Computed values

La2S2Po (space group P-3m1) | B3LYP | calculated largest energy gap near the Fermi level: 2.896 eV | calculated gap between the highest occupied and lowest unoccupied levels: 2.896 eV
Pb7SnS6Se2 (space group P-1) | HISS | calculated largest energy gap near the Fermi level: 0.810 eV | calculated gap between the highest occupied and lowest unoccupied levels: 0.810 eV
BiAgBaS3 (space group P21/m, #11), neutral antisite Ba on the Bi sublattice, periodic cell with 24 atoms | r²SCAN+D3(BJ)-ATM | calculated largest energy gap near the Fermi level: 1.787 eV | calculated gap between the highest occupied and lowest unoccupied levels: 0.000 eV
AlGa<sub>2</sub>In<sub>3</sub>N<sub>6</sub> (space group #3), P incorporated on the N sublattice (P<sub>N</sub>) (next to 2 Ga and 2 In), 1 out of 12 | M06-2X | calculated largest energy gap near the Fermi level: 4.325 eV | calculated gap between the highest occupied and lowest unoccupied levels: 4.325 eV
CdNaSbS<sub>3</sub> (space group #15) | HSE06 | calculated largest energy gap near the Fermi level: 2.457 eV | calculated gap between the highest occupied and lowest unoccupied levels: 2.457 eV
SnSrGeO<sub>5</sub> (space group #15), Bi incorporated on the Ge sublattice (Bi<sub>Ge</sub>), 1 out of 4 | HSE06 | calculated largest energy gap near the Fermi level: 1.109 eV | calculated gap between the highest occupied and lowest unoccupied levels: 0.953 eV | net spin magnetisation per cell: 1 Bohr magnetons | highest spin magnetic moment among all atomic sites: 0.233 Bohr magnetons
MnAgBr3 (space group C2/m, #12), neutral antisite Mn on the Ag sublattice, periodic cell with 30 atoms | HSE06 | calculated largest energy gap near the Fermi level: 2.853 eV | calculated gap between the highest occupied and lowest unoccupied levels: 0.363 eV | net spin magnetisation per cell: 34 Bohr magnetons | highest spin magnetic moment among all atomic sites: 4.556 Bohr magnetons
Pb<sub>4</sub>SeTe<sub>3</sub> (space group #47) | r²SCAN+rVV10 | calculated largest energy gap near the Fermi level: 0.640 eV | calculated gap between the highest occupied and lowest unoccupied levels: 0.640 eV
HfO2 (space group Pca21), Sc substituting for Hf, 1 in 8 | LDA | calculated largest energy gap near the Fermi level: 4.021 eV | calculated gap between the highest occupied and lowest unoccupied levels: 0.000 eV [lab value: HfO2 (phase not stated): band gap = 6.0 eV (gate oxide)]
SnPSe<sub>3</sub> (space group #7), Si incorporated on the P sublattice (Si<sub>P</sub>) (site 1 of 2), 1 out of 8 | HSE06 (remark: doubtful: this method may have relaxed the cell to another structure than the given one) | calculated largest energy gap near the Fermi level: 2.105 eV | calculated gap between the highest occupied and lowest unoccupied levels: 0.000 eV [lab value: undoped SnPSe3 (Pc): band gap = 2.0 eV (77 K)]
CdZnTe2 (space group R3m), Cu substituting for Cd, 1 in 7 | HSE06 | calculated largest energy gap near the Fermi level: 1.539 eV | calculated gap between the highest occupied and lowest unoccupied levels: 0.000 eV
Ga<sub>2</sub>TeSe (space group #2), neutral Se antisite on the Ga site (Se<sub>Ga</sub>) (site 4 of 4), 32-atom supercell | HSE06+D3(BJ) | calculated largest energy gap near the Fermi level: 0.747 eV | calculated gap between the highest occupied and lowest unoccupied levels: 0.747 eV | net spin magnetisation per cell: 1 Bohr magnetons | highest spin magnetic moment among all atomic sites: 0.380 Bohr magnetons [lab value: GaTe0.5Se0.5 (alloy, monoclinic, C2/m): band gap = 1.8 eV (nanostructure, photoluminescence)]
Al<sub>3</sub>In<sub>2</sub>PAs<sub>4</sub> (space group #119), neutral In antisite on the Al site (In<sub>Al</sub>) (next to 4 As), 30-atom supercell | HSE06 | calculated largest energy gap near the Fermi level: 1.685 eV | calculated gap between the highest occupied and lowest unoccupied levels: 1.685 eV
YVO4 (space group C2/c), Na substituting for Y, 1 in 4 | B3PW91 | calculated largest energy gap near the Fermi level: 3.712 eV | calculated gap between the highest occupied and lowest unoccupied levels: 0.000 eV | net spin magnetisation per cell: 0.000 Bohr magnetons | highest spin magnetic moment among all atomic sites: 0.166 Bohr magnetons [lab value: undoped YVO4 (zircon, I41/amd): band gap = 3.8 eV (single crystal, optical absorption and reflectance)]
BaSb<sub>2</sub>B<sub>2</sub>O<sub>7</sub> (space group #155), As incorporated on the Sb sublattice (As<sub>Sb</sub>), 1 out of 8 | HSE06 | calculated largest energy gap near the Fermi level: 3.760 eV | calculated gap between the highest occupied and lowest unoccupied levels: 3.760 eV
SnTi<sub>2</sub>ZrS<sub>8</sub> (space group #156), neutral Ti vacancy (V<sub>Ti</sub>) (site 2 of 2), 36-atom supercell | DD-r²SCANH | calculated largest energy gap near the Fermi level: 1.082 eV | calculated gap between the highest occupied and lowest unoccupied levels: 1.082 eV